Within PBE, rock-salt CsCl (Fm3̄m, #225) is found to have a volume of 44 Å³ per atom. Experiment gives CsCl (Fm-3m) a volume of 43.24 Å³/atom (diffraction).
Within PET-OMat-S (machine-learned potential), ZrNbNi₂ intermetallic (Pm, #6) is found to have a volume of 16 Å³ per atom.
Within PBE, YAg₂ intermetallic (I4/mmm, #139) is found to have a volume of 22 Å³ per atom.
Ba₂FeAs₂O₈ (C2/m, #12) was studied in PBE+U, where its volume equals 18 Å³ per atom.
Within PBE, Ca₂Pr₃FeAl₈ intermetallic (R3m, #160) is found to have a volume of 23 Å³ per atom.
Within PBE, the indium aluminum nitride In₂AlN₃ (Cmc2₁, #36) (at 5 GPa) is found to have a volume of 14 Å³ per atom.
Within PBE, w-AlN (-0.5% biaxial strain in the (0001) plane) is found to have a volume of 11 Å³ per atom. Experimentally, unstrained AlN (P63mc) has a volume of 10.43 Å³/atom (diffraction).
Within PBE+D3(BJ), NbMoS4 (P2/m) (at 1 GPa) is found to have a volume of 17 Å³ per atom.
Within PBEsol, Heusler ZrCu₂Al is found to have a volume of 15 Å³ per atom.
Within rigid-ion Morse (force field), SnSi₃O₈ (C2/m, #12) (at 3 GPa) is found to have a volume of 9 Å³ per atom.
Within PBEsol, rock-salt KCl is found to have a volume of 30 Å³ per atom. Measurements on KCl (Fm-3m) find a volume of 31.15 Å³/atom (diffraction).
the hafnium telluride HfTe₅ (Cmcm, #63) (+1% biaxial strain in the (010) plane) was studied in SevenNet-0+D3(BJ) (machine-learned potential), where its volume equals 32 Å³ per atom. As measured, unstrained HfTe5 (Cmcm) has a volume of 32.95 Å³/atom (diffraction).
KSrIn3P4 (P-43m) was studied in r²SCAN+D3(BJ), where its volume equals 30 Å³ per atom.
cubic HfO₂ was studied in LDA, where its volume equals 10 Å³ per atom. Measurements on it find a volume of 11.15 Å³/atom (diffraction).
Within PET-OMAD-S+D3(BJ) (machine-learned potential), MgZnO2 (P3m1) (+1.2% uniaxial strain along [0001]) is found to have a volume of 12 Å³ per atom.
Within PET-OMat-S (machine-learned potential), LaPdCu4 (R3m) (at 3 GPa) is found to have a volume of 16 Å³ per atom.
CdHg4S5 (I-4m2) (+1.5% uniaxial strain along [110]) was studied in Stillinger-Weber (force field), where its volume equals 25 Å³ per atom.
Within LDA, Al₂Ge₂Se₂S₃ (P3m1, #156) is found to have a volume of 19 Å³ per atom.
face-centered cubic Rh was studied in CHGNet 0.3.0 (machine-learned potential), where its volume equals 14 Å³ per atom. Measurements on it find a volume of 13.75 Å³/atom (diffraction).
the cadmium manganese zinc sulfide CdMnZnS₃ (Imm2, #44) (-1.5% biaxial strain in the (001) plane) was studied in PBEsol, where its volume equals 21 Å³ per atom.
GeSi3O8 (P-4) (+0.5% biaxial strain in the (001) plane) was studied in r2SCAN, where its volume equals 15 Å³ per atom.
Within PBE, Ti3TaNb4Ru8 (P4mm) (at 4 GPa) is found to have a volume of 15 Å³ per atom.
Within PBE, wurtzite CdO (P6₃mc, #186) is found to have a volume of 17 Å³ per atom. Experiment gives CdO (Fm-3m) a volume of 12.95 Å³/atom (diffraction).
Hf3NbO8 (P-4m2) (+0.8% biaxial strain in the (110) plane) was studied in PBE, where its volume equals 11 Å³ per atom.